First-principles data

| Crystal | Symmetry | System | Method | Driving force to decompose in water at pH 7 and 0 V [eV per atom] | Share of its atoms other than O and H that dissolve or leave as gas at pH 7 and 0 V [%] | Volume of the solids with oxygen that it turns into at pH 7 and 0 V, over its own |
|---|---|---|---|---|---|---|
| Mg4 Pd1 Y1 | Pmma | pH: 7 | a Pourbaix diagram (r²SCAN, with tabulated energies of ions and oxides) | 3.51 | 83 | 0.0 |